First-principles data

Crystal  Symmetry  Case  Theory  Result  experiment
Hf2Zr3N4  P-3m1  +3% biaxial strain in the (0001) plane  r²SCAN-L  calculated E_gap 0.00 eV  -
C₄H₉AsO₄S  #7  -  DFT-LDA  average electron effective mass 2.99 m_0  -
orthorhombic CsPbBr3  Pnma  -  r2SCAN meta-GGA  hole conductivity effective mass (directional harmonic mean) 1.569 m_0  hole mass = 0.26 m_e (angle-resolved photoelectron spectroscopy)
dibarium trisilicate  #4  +1.5% biaxial strain in the (001) plane, other dimensions held  HSEsol+SOC  average electron effective mass 0.46 m_0  -